DFT results

Q: What does PET-OMat-S (machine-learned potential) give for Al4AsP3S8Se8 (space group #5)?
A: The bulk modulus B0 is 18 GPa.

Task: estimate the DFT-LDA result for TiC (space group #65).
Answer: DOS within ~0.2 eV of EF 0.298 states/eV per atom and mean Fermi velocity ⟨vF⟩ 5.020 10⁵ m/s

Q: What does r2SCAN meta-GGA give for CaGeTe2 (space group #123)?
A: The cell volume per atom is 29.9 Å3/atom.

Task: estimate the DFT (PBEsol) result for ZrHfSc6 (space group #25).
Answer: E_f 0.01 eV/atom

Q: What does GW (G0W0 from PBE) give for SnTl2Cl6 (space group #225)?
A: The calculated energy band gap is 4.25 eV.

Task: estimate the DFT-LDA result for Mn3Zr2Hf (space group #164) (magnetic ordering: ferromagnetic).
Answer: calculated energy band gap 0.00 eV

Q: What does DFT (PBEsol) give for HfPbSe3 (space group #38)?
A: The lowest ω_opt(Γ) (< 0 if imaginary) is -30.98 cm-1, the reflectance R at λ = 589 nm is 47.79 %, the optical constant n at 589 nm is 4.298, the k (589 nm) is 2.205, the optical constant n at 193 nm is 1.507 and the onset energy of strong light absorption (abs. coeff. 10/μm) is 1.538 eV.

Q: What does DFT (PBEsol) give for Hg3Cd2Te5 (space group #119)?
A: The bulk modulus B0 is 42 GPa.

Q: What does SOGGA give for La2PdAuAg4 (space group P1) (P1 order with 33% unlike pairs) (remark: doubtful: it includes the strain energy of another functional's geometry)?
A: The E_f is -0.32 eV/atom.

Q: What does DFT (PBEsol) give for CrNaSe2 (space group #164)?
A: The cell length a is 3.707 Å, the unit cell dimension c is 6.813 Å, the crystallographic density Dx is 4.771 g/cm^3 and the mean nearest-neighbour distance is 2.639 Å.

Q: What does MS-PBEl give for MgZrRuRh (space group P-42m)?
A: The DOS within ~0.4 eV of EF is 0.507 states/eV per atom.

Task: estimate the PET-OMat-S (machine-learned potential) result for PdMoWV (space group #107).
Answer: E_f -0.04 eV/atom

Task: estimate the r2SCAN meta-GGA result for AlCo2Ta2 (space group #127) ((001)-plane biaxial strain: +3%).
Answer: direction-averaged in-plane stress σip (positive for tension) 7.693 GPa

Task: estimate the HSE06 hybrid DFT result for BaNiO2 (space group Cmcm) (+0.8% biaxial strain in the (100) plane).
Answer: cell volume per atom 15.9 Å3/atom
As measured, unstrained BaNiO2 (Cmcm) has a volume of 15.66 Å³/atom (diffraction).

Q: What does DFT-LDA give for BaAu3Cu2 (space group P6/mmm)?
A: The E_f is -0.34 eV/atom.

Q: What does SevenNet-l3i5 (machine-learned potential) give for Li5AgS4 (space group C2/m)?
A: The cell volume per atom is 19.6 Å3/atom.

Task: estimate the DFT (PBEsol) result for Zr2La2O7 (space group #12) ((001)-plane biaxial strain: +1.5%).
Answer: electron effective mass m* 0.54 m_e

Task: estimate the DFT (PBEsol) result for Ti3Ni3Si2Ge (space group P-6).
Answer: calculated energy band gap 0.00 eV

Q: What does HSE06+D3 give for CSe2 (space group #64) (at 0.5 GPa)?
A: The calculated lowest direct band-gap energy E_dir is 3.010 eV, the Hill shear modulus is 2.45 GPa, the Young's modulus (Voigt–Reuss–Hill average) is 6.54 GPa and the polycrystalline Poisson's ratio ν (Hill average) is 0.333.

Task: estimate the WC result for CuNiY (space group #51).
Answer: DOS within ~0.2 eV of EF 0.651 states/eV per atom

Task: estimate the r2SCAN meta-GGA result for Cd2Ca6N (space group #225) ((111)-plane biaxial strain: +0.5%).
Answer: cell length a 10.12 Å, crystallographic density Dx 3.068 g/cm^3, mean nearest-neighbour distance 2.664 Å, distance from calcium to the closest atom in its first coordination shell 2.405 Å, longest Ca bond length in the first coordination shell 2.405 Å and out-of-plane strain ε⊥ for the (111) orientation -0.251 %

Q: What does rev-vdW-DF2 give for Ge3Bi2Se3Te3 (space group #160)?
A: The calculated energy band gap is 0.00 eV.

Q: What does DFT-LDA give for TaSiGe (space group #151) (ε_[0001] = -2.4%, uniaxial)?
A: The calculated energy band gap is 0.00 eV.
As measured, unstrained TaSiGe (phase not stated) has a band gap of 0 eV (metallic, no gap).

Q: What does r2SCAN+D3(BJ)-ATM+SOC give for Sn4NbS6Se4 (space group #156)?
A: The cell volume per atom is 23.7 Å3/atom.